Ruddlesden–Popper FeSr2O3F by GGA-PBE => density 4.97 g cm⁻³, signed distance to the hull of all other phases (positive above) 15 meV atom⁻¹, cohesive energy of the solid 5.22 eV atom⁻¹
NiUO4 [I-4m2] by r2SCAN+U => calculated direct gap Eg^dir 1.93 eV
Al2Be2Ba2O7 [R-3m, No. 166] by GGA-PBE => volume 16.3 Å3/atom
VCsI3 [P6_3/mmc, No. 194] by PBE+U => volume 42.3 Å3/atom; vs measured: volume 38.72 Å³/atom (diffraction)
ReLaC2 [Amm2, No. 38] by the learned potential PET-MAD, at its own relaxed structure and not DFT's => MLIP-relaxed volume 15.78 Å3/atom, formation energy calculated with a machine-learned force field (MLFF) 0.015 eV atom⁻¹, energy relative to competing phases (MLIP) 269 meV atom⁻¹
NaFeO2 [I-42d] by r2SCAN+U => net magnetization 0.00 μ_B/atom; vs measured: NaFeO2 (R-3m): saturation moment per atom 1.25 μB (in a saturating field, pulsed-field magnetization to 25 T)
RuCo2YB2 [Cmmm, No. 65], spin polarization neglected by r²SCAN => volume 11.5 Å3/atom
Ta2BaCsS6 [C2, No. 5] by mBJ => mBJ-calculated energy gap Eg 0.20 eV
CrCa2SbO6 [P2_1/c, No. 14] by r2SCAN+U+rVV10 => calculated direct gap Eg^dir 2.31 eV
CuCoI3 [P63] by r2SCAN+U+rVV10 => calculated direct gap Eg^dir 1.24 eV
AuLiI4 [P2_1/m, No. 11] by r2SCAN+D4 => E_form -0.35 eV atom⁻¹
cesium silicofluoride (Cs2SiF6) [Fm-3m, No. 225] by diffusion Monte Carlo on cohesion (with LDA's fixed nodes, against r2SCAN) => DMC correction to the cohesive energy 0.03 eV atom⁻¹